Computed values

PtCo3 (Pm-3m); r²SCAN (remark: without LO-TO splitting); highest zone-center phonon 223 cm-1
Zr3Se2 (I4/mmm); HSE06+D3(BJ) (remark: without LO-TO splitting); highest zone-center phonon 265 cm-1
SrPbSi (Pnma); MACE-MPA-0 (machine-learned potential) (remark: without LO-TO splitting); highest zone-center phonon 191 cm-1
ZrPdAuPb (F-43m); GGA-PBEsol (remark: without LO-TO splitting); highest zone-center phonon 123 cm-1
MgCo4Ga3 (P4/mmm); MACE-MPA-0 (machine-learned potential) (remark: without LO-TO splitting); highest zone-center phonon 337 cm-1
ZnMnPd6 (P4/mmm); MACE-MPA-0 (machine-learned potential) (remark: without LO-TO splitting); highest zone-center phonon 200 cm-1
Pt5Ni3 (Cmmm); EAM (force field) (remark: without LO-TO splitting); highest zone-center phonon 227 cm-1
YRu2AsP (I4mm); GGA-PBEsol (remark: without LO-TO splitting); highest zone-center phonon 390 cm-1
ScCrC2 (P4/nmm); r²SCAN (remark: without LO-TO splitting); highest zone-center phonon 1182 cm-1
TaFe4Hg (F-43m); MACE-MPA-0 (machine-learned potential) (remark: without LO-TO splitting); highest zone-center phonon 256 cm-1
Zr2ScCo3 (Immm); MACE-MPA-0 (machine-learned potential) (remark: without LO-TO splitting); highest zone-center phonon 243 cm-1
RhAl3 (P63/mmc); DFT-LDA (remark: without LO-TO splitting); highest zone-center phonon 392 cm-1
Al5N3As2 (R3m); PET-OMat-S (machine-learned potential) (remark: without LO-TO splitting); highest zone-center phonon 765 cm-1
ZrB12 (Fm-3m); HSE (remark: without LO-TO splitting); highest zone-center phonon 1126 cm-1 [expt.: highest zone-centre phonon = 1090 cm⁻¹ (single crystal, polarised Raman scattering)]
YRuO3 (Pnma); SevenNet-0 (machine-learned potential) (remark: without LO-TO splitting); highest zone-center phonon 501 cm-1
FeCo9Ni2 (P3m1); GGA-PBEsol (remark: without LO-TO splitting); highest zone-center phonon 300 cm-1
Zr2Au2Al3Ga (Fmmm); PET-MAD-S 1.6 (machine-learned potential) (remark: without LO-TO splitting); highest zone-center phonon 340 cm-1
LaIrAl6 (P4/mmm); SevenNet-0 (machine-learned potential) (remark: without LO-TO splitting); highest zone-center phonon 415 cm-1
MoCo4Ga3 (P4/mmm); GGA-PBEsol (remark: without LO-TO splitting); highest zone-center phonon 270 cm-1
LiNaTa2O6 (Amm2); GGA-PBEsol (remark: without LO-TO splitting); highest zone-center phonon 906 cm-1
Ni2AuAgSn4 (P2/m); PET-OMat-S (machine-learned potential) (remark: without LO-TO splitting); highest zone-center phonon 227 cm-1
TaWHf2C4 (C2/m); PET-OMat-S (machine-learned potential) (remark: without LO-TO splitting); highest zone-center phonon 706 cm-1
C10H6Cl2N2S2 (P-1), under 3 GPa; rVV10 (remark: without LO-TO splitting); highest zone-center phonon 3181 cm-1
rock-salt YSe (Fm-3m), under 3 GPa; SevenNet-0 (machine-learned potential) (remark: without LO-TO splitting); highest zone-center phonon 192 cm-1